Simulation summary

When Ag<sub>5</sub>InSnSb (space group Pmm2, No. 25) is calculated with PW91, the calculated E<sub>gap</sub> is 0.00 eV.

When 27R-SiC (space group R3m) is calculated with DFT (LDA), the calculated E<sub>gap</sub> is 2.05 eV. As measured, SiC (α (hexagonal), P63mc) has a band gap of 3.0 eV.

When a two-dimensional structure of ordered MoS<sub>0.5</sub>Se<sub>1.5</sub> (under an in-plane biaxial strain of -1.6%) is calculated with HSE06@PBE, the calculated E<sub>gap</sub> is 2.06 eV.

When ordered NiTe<sub>0.5</sub>Se<sub>0.5</sub> (space group P-6m2, No. 187) is calculated with revTPSS, the calculated E<sub>gap</sub> is 0.00 eV.

We ran WC on HfSnO<sub>4</sub> (space group R-3m, No. 166) and found that its calculated E<sub>gap</sub> is 2.27 eV.

We ran HSEsol on CuH (space group P6<sub>3</sub>mc, No. 186) and found that its calculated E<sub>gap</sub> is 1.48 eV.

When NiWO4 (space group P2/c) is calculated with mBJ, the calculated E<sub>gap</sub> is 2.86 eV. As measured, NiWO4 (P2/c) has a band gap of 2.97 eV (wolframite).

When CdSb<sub>2</sub> (space group P2<sub>1</sub>/m, No. 11) is calculated with DFT-PBE, the calculated E<sub>gap</sub> is 0.00 eV.

When ordered YSc<sub>0.5</sub>In<sub>0.5</sub>N<sub>2</sub> (space group Pmmm, No. 47) ([100]–[010] shear strain: +6.75%) is calculated with r2SCANh, the calculated E<sub>gap</sub> is 1.51 eV.

When TaNbO<sub>5</sub> (space group Cm, No. 8) (biaxial ε<sub>∥</sub> = -1.5%, (001) plane) is calculated with HSE06@PBE, the calculated E<sub>gap</sub> is 4.82 eV.

We ran PBE0 on HfZrO4 (space group P-4m2) and found that its calculated E<sub>gap</sub> is 6.72 eV.

We ran rVV10 on marcasite-type RuSb<sub>2</sub> (space group Pnnm, No. 58) (remark: doubtful: the gap is so narrow that the bands may be crossed or inverted) and found that its calculated E<sub>gap</sub> is 0.05 eV. In the lab, it shows a band gap of 0.29 eV (orthorhombic marcasite-type, single crystal, electrical resistivity).